Computed values

Compound, Symmetry, System, experimental value, Functional, Remark, Result
roaldite (Fe4N), -, -, Fe4N (P-43m): volume 10.89 Å³/atom (diffraction), r²SCAN+rVV10, -, mean atomic volume 10.8 Å3/atom
9R-BaRuO3, R-3m, -, -, rVV10, -, spin moment of ruthenium 0.62 μ_B
TiS3, "P2_1/m, No. 11", -, "volume 18.12 Å³/atom (293 K, diffraction)", r²SCAN+D3, -, mean atomic volume 18.4 Å3/atom
monoclinic KLuW2O8, -, -, "a = 10.576, b = 10.214, c = 7.487 Å (single crystal, single-crystal X-ray diffraction, on the paper's own axes)", DFT-LDA, -, lattice parameter along the a axis 10.462 Å; unit-cell parameter b 10.139 Å; unit-cell parameter c 7.339 Å; β 130.78 °
LuNiC2, "Amm2, No. 38", -, -, HSE06 hybrid DFT, -, mean atomic volume 11.5 Å3/atom
CoTiO3, R-3, -, "ordered moment 3.08 μB (for Co, at 1.5 K, by neutron diffraction, on a powder)", vdW-DF3-opt2, -, spin moment of cobalt 2.40 μ_B
tetrahedrite Cu12Sb4S13, -, -, "a = 10.327 Å (tetrahedrite, 298 K, X-ray diffraction)", B3LYP, -, lattice parameter along the a axis 10.623 Å
Ni2TiSn, "Fm-3m, No. 225", -, volume 14.11 Å³/atom (diffraction), "PET-OMat (a learned potential that was trained on PBE), at its own relaxed structure and not DFT's", -, mean atomic volume 14.3 Å3/atom
wittichenite BiCu3S3, -, -, "BiCu3S3 (P212121): highest zone-centre phonon 331 cm⁻¹ (film, Raman)", LAK, without LO-TO splitting, highest optical phonon frequency at Γ 332 cm⁻¹
fluorite EuF2, -, -, "zone-centre LO phonon 347 cm⁻¹ (fluorite, 298 K)", DFT-LDA, "the same as its TO mode, since it is a metal in this method", Γ-point LO phonon wavenumber 196 cm⁻¹
D022 VNi3, -, -, volume 11.14 Å³/atom (diffraction), revTPSS, -, mean atomic volume 10.7 Å3/atom
SrFe2As2, "I4/mmm, No. 139", -, -, optB86b-vdW, in its own antiferromagnetic order, magnetization M 0.00 μB per atom
BaMgF4, "Cmc2_1, No. 36", -, BaMgF4 (Cmc21): static permittivity 10 (film), revPBE, -, static relative permittivity 13.7
NbRh3, Pm-3m, -, -, r²SCAN0, -, elastic constant C33 501 GPa; elastic constant C44 211 GPa; elastic constant C66 211 GPa
half-Heusler LaPdBi, -, -, -, r²SCAN+D3, -, compression modulus 80 GPa
Li2SiO3, Cmc21, on the r2SCAN structure, -, LC-ωPBE, -, computed direct gap E_g^dir 13.22 eV
Be2(BO3)(OH), Pbca, -, "a = 4.434, b = 9.754, c = 12.231 Å (diffraction, on the paper's own axes)", B3LYP, -, lattice parameter along the a axis 4.441 Å; unit-cell parameter b 9.916 Å; unit-cell parameter c 12.288 Å
Cs2CuCl4, "Pnma, No. 62", -, -, r²SCANh, -, Debye temp. 121 K
CaZn2P2, P-3m1, -, volume 19.31 Å³/atom (diffraction), DFT (PBE), -, mean atomic volume 19.4 Å3/atom
MnGeAs2, "I-42d, No. 122", -, -, rev-vdW-DF2, -, spin moment of manganese 3.66 μ_B
NaNO2, "Imm2, No. 44", -, "a = 3.502, b = 5.379, c = 5.521 Å (30 K, diffraction, on the paper's own axes)", BLYP, -, lattice parameter along the a axis 3.698 Å; unit-cell parameter b 5.491 Å; unit-cell parameter c 5.654 Å
tetragonal Ru2Ge3, -, -, volume 14.76 Å³/atom (diffraction), DFT-LDA, -, mean atomic volume 14.8 Å3/atom
SnNb2O6, C2/c, -, -, vdW-DF3-opt2, -, formation energy -2.58 eV/atom
kagome-staircase Ni3V2O8, -, -, "a = 5.932, b = 11.385, c = 8.239 Å (powder, 299 K, X-ray diffraction, on the paper's own axes)", PBE0, -, lattice parameter along the a axis 5.926 Å; unit-cell parameter b 11.380 Å; unit-cell parameter c 8.229 Å
double perovskite Sr2YbNbO6, -, -, -, DFT-LDA, -, formation energy -3.32 eV/atom
FeSiO3, "Pbca, No. 61", -, -, LAK, in its own antiferromagnetic order, magnetization M 0.00 μB per atom
Li2MoO4, R-3, -, -, PBE+D3, -, longitudinal sound speed 4.78 km s⁻¹; transverse acoustic velocity 2.37 km s⁻¹; Debye temp. 330 K
K2ReH9, "P-62m, No. 189", -, "a = 9.599, c = 5.549 Å (diffraction)", DFT (PBEsol), -, lattice parameter along the a axis 9.444 Å; unit-cell parameter c 5.487 Å
FeSi-type OsSi, -, -, volume 13.22 Å³/atom (diffraction), revTPSS, -, mean atomic volume 13.2 Å3/atom
paraelectric CsH2PO4, -, -, -, vdW-DF3-opt2, -, polycrystalline shear modulus G 11.8 GPa; Young's modulus (isotropic average) 30.8 GPa; polycrystalline Poisson's ratio ν 0.304; elastic constant C11 90.7 GPa; elastic constant C12 14.9 GPa; elastic constant C13 11.1 GPa
Fe3Al2Si4, "Cmcm, No. 63", -, "a = 3.669, b = 12.385, c = 10.147 Å (293 K, diffraction, on the paper's own axes)", HSE06 hybrid DFT, -, lattice parameter along the a axis 3.588 Å; unit-cell parameter b 12.097 Å; unit-cell parameter c 9.953 Å
NaCl-type UN, -, -, volume 14.62 Å³/atom (diffraction), r²SCAN-L, -, mean atomic volume 14.9 Å3/atom